Computed values

Formula & Symmetry & System & Method & Remark & Result & observed \\
\hline
hexagonal MoVS4 & P-6m2, No. 187 & under biaxial strain of -3.6% in the (0001) plane & PBE+D3(BJ) & - & out-of-plane strain normal to (0001) 1.417 % & - \\
cubic GdPt4In & F-43m, No. 216 & +1.5% biaxial strain in (001), no Poisson relaxation & GGA-PBEsol & - & net spin moment 1.16 μ_B/atom & - \\
HfZrCN & R3m & +1.5% biaxial strain in the (0001) plane & GGA-PBE & - & N(E) within ~0.2 eV of E_F 0.237 states/eV per atom; average band velocity magnitude at E_F 8.580 10⁵ m/s & - \\
hexagonal Mn2AsP2 & P6_3/mmc, No. 194 & under biaxial strain of +0.75% in the (11-20) plane & rev-vdW-DF2 & - & atomic volume 13.0 Å³/atom & - \\
rhombohedral Sc3InN4 & R-3m, No. 166 & - & GGA-PBEsol & - & cell length a 3.203 Å; c-axis length 31.05 Å; crystallographic density D_x 5.520 g/cc; ⟨d_NN⟩ 2.243 Å & - \\
YSc2InN4 & I4/mmm & - & GGA-PBEsol & - & cell length a 4.641 Å; c-axis length 9.213 Å; crystallographic density D_x 5.852 g/cc; ⟨d_NN⟩ 2.303 Å; shortest center-to-vertex distance in the Sc coordination polyhedron 2.303 Å; maximum first-shell bond length around scandium 2.321 Å & - \\
LiBaF3 & Pm-3m & - & PBE+D3 & - & computed E_g (direct) 6.681 eV & band gap 9.8 eV \\
hexagonal HgTe & P6_3/mmc, No. 194 & - & GGA-PBE & - & average band velocity magnitude at E_F 2.533 10⁵ m/s; E − E(P3221) 84.34 meV atom⁻¹ & - \\
tetragonal LaMn2Ge2C & P4/mmm, No. 123 & - & MACE-MPA-0 (machine-learned potential) & - & bulk elastic modulus 101 GPa & - \\
CaB6 & Pm-3m & -2.25% uniaxial strain along [001], other dimensions held & r2SCAN+D3(BJ) & - & ΔE vs. the undeformed cell 7.527 meV atom⁻¹; uniaxial normal stress (compression negative) -10.82 GPa & - \\
PdNb2S6 & - & free-standing 2D crystal, biaxially strained in plane by +2% & rev-vdW-DF2 & - & electron work function 5.88 eV & - \\
cubic FeNi & Pm-3m, No. 221 & - & GGA-PBEsol & - & N(E) within ~0.2 eV of E_F 1.622 states/eV per atom; average band velocity magnitude at E_F 2.407 10⁵ m/s; spin polarization near the Fermi level -80.94 %; largest on-site spin moment 2.809 Bohr magnetons & Fe0.5Ni0.5 (alloy, Fm-3m): ordered moment 2.54 μB (single crystal, for Fe, 300 K, disordered, neutron scattering) \\
Ba2SnTiO6 & P4mm & - & GGA-PBE & - & cell length a 5.782 Å; c-axis length 4.215 Å; crystallographic density D_x 6.330 g/cc; ⟨d_NN⟩ 2.158 Å & - \\
tetragonal InGaP2 & P-4m2, No. 115 & - & GGA-PBEsol & - & effective mass of electrons 0.08 m_e & InGaP2 (alloy, F-43m): electron mass 0.092 m_e (film, optically detected cyclotron resonance) \\
rhombohedral Pt3NiAl4 & R3, No. 146 & under biaxial strain of -2.4% in the (0001) plane & GGA-PBEsol & - & out-of-plane strain normal to (0001) 2.474 % & - \\
tetragonal HfZrN2 & P4/nmm, No. 129 & under biaxial strain of -1% in the (001) plane & GGA-PBE & - & N(E) within ~0.2 eV of E_F 0.307 states/eV per atom; ΔE vs. the undeformed cell 4.757 meV atom⁻¹; half-trace of the in-plane stress tensor (compression negative) -6.573 GPa & - \\
trigonal SiGe & P-3m1, No. 164 & - & GGA-PBEsol & - & atomic volume 21.4 Å³/atom & - \\
cubic PtSi & Pm-3m, No. 221 & at 1.5 GPa & WC & - & computed VBM–CBM gap 0.00 eV & PtSi (B31, Pnma) at ambient pressure: band gap 0 eV (a metal, no gap) \\
AlB2-type VB2 & P6/mmm & - & r2SCAN meta-GGA & - & min. optical phonon freq. at Γ (imag. as negative) 478.2 cm-1 & - \\
tetragonal SrC2 & I4/mmm, No. 139 & - & DFT-LDA & - & atomic volume 17.8 Å³/atom & volume 19.09 Å³/atom (diffraction) \\
tetragonal KCdSb & P4/nmm, No. 129 & -3% biaxial strain in (001), no Poisson relaxation & GGA-PBEsol & - & ΔE vs. the undeformed cell 13.52 meV atom⁻¹; half-trace of the in-plane stress tensor (compression negative) -2.267 GPa & - \\
cubic LaGe3 & Pm-3m, No. 221 & - & DFT-LDA & - & Poisson's ratio ν_H in the Hill approximation 0.259; polycrystalline longitudinal elastic wave velocity v_l 4.518 km/s; isotropic aggregate V_S 2.575 km/s; Debye temperature from elastic constants 310.6 K & - \\
CuGaSi & F-43m & - & r2SCAN meta-GGA & - & N(E) within ~0.2 eV of E_F 0.236 states/eV per atom; average band velocity magnitude at E_F 9.055 10⁵ m/s & - \\
GeSnSi4N8 & P1 & -2.4% uniaxial strain along [100] & GFN1-xTB (tight binding) & - & effective mass of electrons 0.78 m_e & - \\
rhombohedral InNbS4 & R-3m, No. 166 & - & GGA-PBE & doubtful: it includes the strain energy of another functional's geometry & ΔH_f -0.50 eV per atom & - \\
zinc-blende SnTe & - & - & PET-OMAD-S (machine-learned potential) & - & E − E_rocksalt 361.7 meV atom⁻¹ & - \\
trigonal GeSi7C8 & P3m1, No. 156 & uniaxial strain ε = +1% along [0001] & PET-OMAD-S+D3(BJ) (machine-learned potential) & - & atomic volume 10.4 Å³/atom & - \\
hexagonal SiNiGe & P6_3/mmc, No. 194 & - & SevenNet-l3i5 (machine-learned potential) & - & atomic volume 13.9 Å³/atom & - \\
Mn3PtNi8 & C2/m & - & GGA-PBE & - & N(E) within ~0.4 eV of E_F 0.956 states/eV per atom; spin polarization near the Fermi level 8.92 %; largest on-site spin moment 3.181 Bohr magnetons & - \\
trigonal HfTiSSe3 & P3m1, No. 156 & uniaxial strain ε = +0.75% along [11-20] & PBE+D3(BJ) & - & average lateral strain -0.137 % & - \\
14H-SiC & - & - & GGA-PBE & - & ΔH_f -0.27 eV per atom & SiC (phase not stated): formation enthalpy -65.3 kJ/mol (298 K) \\
trigonal InY2AlN4 & P3m1, No. 156 & under biaxial strain of +1% in the (0001) plane & HSE06@PBE & - & computed E_g (direct) 2.046 eV & - \\